Computed values

* copper indium sulfide [No. 156]: r2SCAN mean atomic volume 19.3 Å^3/atom [experiment: CuInS2 (I-42d): volume = 21.04 Å³/atom (diffraction)]
* TiMnMo [Imma]: r2SCAN (remark: doubtful) mean atomic volume 15.2 Å^3/atom
* TaNbSi₂As₂ [No. 99]: WC mean atomic volume 15.9 Å^3/atom
* Mg₂ZnC₃N₆ [No. 12], 16 GPa: rev-vdW-DF2 mean atomic volume 9.3 Å^3/atom
* YZrO₂ [No. 123]: r2SCAN mean atomic volume 12.8 Å^3/atom
* YHfRuAg [No. 99]: r2SCAN mean atomic volume 20.0 Å^3/atom
* BiSeCl [P63mc]: vdW-DF-cx mean atomic volume 29.5 Å^3/atom
* In4AlP3As2 [R3m]: PET-MAD-S 1.6 (machine-learned potential) mean atomic volume 25.7 Å^3/atom
* ordered In₀.₇₅Al₀.₂₅Sb [No. 38]: LDA mean atomic volume 32.3 Å^3/atom
* CrSe [P63/mmc]: r2SCAN mean atomic volume 19.3 Å^3/atom [experiment: volume = 17.97 Å³/atom (diffraction)]
* copper germanium sulfide [No. 157]: r2SCAN mean atomic volume 18.5 Å^3/atom
* Ba₃IrO₆ [No. 12]: MACE-MPA-0 (machine-learned potential) (remark: not the ground state) mean atomic volume 17.5 Å^3/atom
* Fe₄Ga₄SiGe [No. 12]: SevenNet-0 (machine-learned potential) (remark: not the ground state) mean atomic volume 13.8 Å^3/atom
* NbZr₅C₆ [No. 164]: PET-OMAD-S (machine-learned potential) mean atomic volume 12.4 Å^3/atom
* Hf₂ZrGa₃Al₆ [No. 69], 4 GPa: PBEsol mean atomic volume 16.4 Å^3/atom
* Pt₄AgTiCu₄ [No. 47], 5 GPa: HSE06 mean atomic volume 13.8 Å^3/atom
* MgTaIrZn [No. 216]: PBEsol mean atomic volume 15.4 Å^3/atom
* InGaS₃ [No. 36]: r²SCAN+D3(BJ) mean atomic volume 22.3 Å^3/atom
* cuprite (cuprous oxide), uniaxial strain ε = +2.25% along [111]: rigid-ion Morse (force field) mean atomic volume 13.0 Å^3/atom [experiment: unstrained Cu2O (Pn-3m): volume = 12.97 Å³/atom (diffraction)]
* Sn₅GeSi₃C [No. 8], 1.5 GPa: PET-MAD-S 1.6 (machine-learned potential) mean atomic volume 24.3 Å^3/atom
* Mo₂S₂SeTe [No. 8], under biaxial strain of -2% in the (100) plane: PET-OMAD-S+D3(BJ) (machine-learned potential) mean atomic volume 17.8 Å^3/atom
* barium tellurite [No. 11]: PET-OMat-S+D3(BJ) (machine-learned potential) mean atomic volume 18.9 Å^3/atom [experiment: volume = 18.76 Å³/atom (diffraction)]
* BeCdGeS3O [P1]: r2SCAN mean atomic volume 18.7 Å^3/atom
* ZrMo₃CN₃ [No. 156]: r2SCAN mean atomic volume 10.6 Å^3/atom
* silver aluminum sulfide [No. 166], under biaxial strain of -1% in the (0001) plane: r2SCAN mean atomic volume 19.2 Å^3/atom [experiment: unstrained AgAlS2 (P3m1): volume = 18.14 Å³/atom (diffraction)]
* iridium, under biaxial strain of +1.6% in the (111) plane: LDA mean atomic volume 14.2 Å^3/atom [experiment: unstrained Ir (Fm-3m): volume = 14.15 Å³/atom (diffraction)]
* HfAu₄Zn₃ [No. 123]: r2SCAN mean atomic volume 16.7 Å^3/atom
* indium antimonide, uniaxial strain ε = -2% along [110]: HISS mean atomic volume 34.0 Å^3/atom [experiment: unstrained InSb (F-43m): volume = 34.12 Å³/atom (diffraction)]
* Sc₃AlO [No. 65]: MACE-MPA-0 (machine-learned potential) mean atomic volume 17.1 Å^3/atom
* VTa₃ [No. 123]: MACE-MPA-0 (machine-learned potential) mean atomic volume 17.1 Å^3/atom
* MgPb2S2Se [I4/mmm]: PET-OMAD-S (machine-learned potential) mean atomic volume 24.1 Å^3/atom
* Hg₄Zn₃Se₂Te₅ [No. 160], under biaxial strain of +2.4% in the (11-20) plane: PBEsol mean atomic volume 30.8 Å^3/atom